WSeTe, 2D slab, uniaxial Δa/a_0 = +6%, with a the shortest lattice vector by PW91 => E(ε) − E(0) 24.77 meV/atom, σ_2D (uniaxial, tensile positive) 3.873 N/m
trigonal ordered Ba0.5Ca0.5Si2 (P-3m1, trigonal) by PET-OMat-S (machine-learned potential) (remark: without LO-TO splitting) => highest phonon wavenumber at q = 0 (without LO–TO splitting) 414 1/cm
monoclinic ordered Ga0.125Al0.875As (C2/m, monoclinic), -0.75% [100] uniaxial strain by PET-OMAD-S (machine-learned potential) => E(ε) − E(0) 0.376 meV/atom, uniaxial stress (tension positive) -0.882 GPa
FeSi-type CoSi, +1% (001) biaxial strain, out-of-plane dimension fixed by GFN1-xTB (tight binding) => E(ε) − E(0) 3.138 meV/atom, average in-plane stress (tensile positive) 4.207 GPa
β-Ge3N4 (P63/m), +1% biaxial strain in the (0001) plane by GGA-PBEsol => computed VBM–CBM gap 1.86 eV
rhombohedral Sb2Te3 (R-3m, rhombohedral), (0001) biaxial strain, ε = -3% by PBE+D3(BJ) => E(ε) − E(0) 13.17 meV/atom, average in-plane stress (tensile positive) -2.197 GPa
BaTiO3 (Amm2), -0.75% uniaxial strain along [001] by LDA => volume 12.3 Å^3/atom [measured: unstrained BaTiO3 (Amm2): volume = 12.87 Å³/atom (diffraction)]
Mn2SSe (P-6m2), at 4 GPa by GGA-PBEsol => computed VBM–CBM gap 0.00 eV